First-principles data

Al5P4As (space group Imm2, orthorhombic) | SCAN | calculated smallest direct gap: 1.771 eV
ScAlN2 (space group R-3m) | GW (G₀W₀@PBEsol) | calculated smallest direct gap: 3.874 eV
wurtzite GaP, +0.5% axial strain in the [1-100] direction | GW (G₀W₀@PBE) | calculated smallest direct gap: 2.104 eV [measured: GaP (P63mc): band gap 2.19 eV (nanostructure, film, 10 K, photoluminescence excitation)]
AlBN2 (space group P3m1), -3.6% biaxial strain in the (0001) plane, other dimensions held | GW (G₀W₀@PBE) | calculated smallest direct gap: 6.703 eV
Cu2InAlO4 (space group C2/m) | HSE06 hybrid DFT | calculated smallest direct gap: 2.787 eV
GeBi2Te4, ultrathin sheet | HSE06 hybrid DFT | calculated smallest direct gap: 1.523 eV
Cd3MgZn2O6 (space group P31m, trigonal), -0.5% axial strain in the [11-20] direction | PBE0@PBE | calculated smallest direct gap: 2.467 eV
MgLaAlO4 (space group I4mm, tetragonal) | TPSS | calculated smallest direct gap: 2.896 eV
Li2BiNbO6 (space group P4/m, tetragonal), under 16 GPa | LDA (VWN) | calculated smallest direct gap: 0.443 eV
Mg2CdCaTe4 (space group Cm, monoclinic) | SCAN | calculated smallest direct gap: 2.158 eV
CdZn3S4 (space group P3m1, trigonal), -0.75% equibiaxial strain in (10-10) | HSE06@PBE | calculated smallest direct gap: 2.543 eV [measured: Cd0.25Zn0.75S (alloy, P63mc): band gap 3.2 eV (film, optical absorption)]
Pt3ZnO6 (space group Cmmm) | r2SCAN meta-GGA | calculated smallest direct gap: 0.488 eV
Cs2PdCl4 (space group P4/mmm, tetragonal) | DFT (PBE) | calculated smallest direct gap: 1.655 eV
TaMo2ReS8 (space group Pmm2), -1.5% biaxial strain in the (010) plane | HSE06 hybrid DFT | calculated smallest direct gap: 2.025 eV
InAlP2 (space group P-4m2, tetragonal), -1% axial strain in the [110] direction | GW (G₀W₀@PBE) | calculated smallest direct gap: 2.271 eV [measured: Al0.5In0.5P (alloy, F-43m): smallest direct gap 2.61 eV (film, 6e+17 carriers per cm³, p-type cladding layer in laser structure, photoreflectance)]
NaBiS2 (space group R-3m, rhombohedral) | DFT (PBE) | calculated smallest direct gap: 1.519 eV [measured: NaBiS2 (alloy, Fm-3m): band gap 1.4 eV (nanostructure, optical absorption)]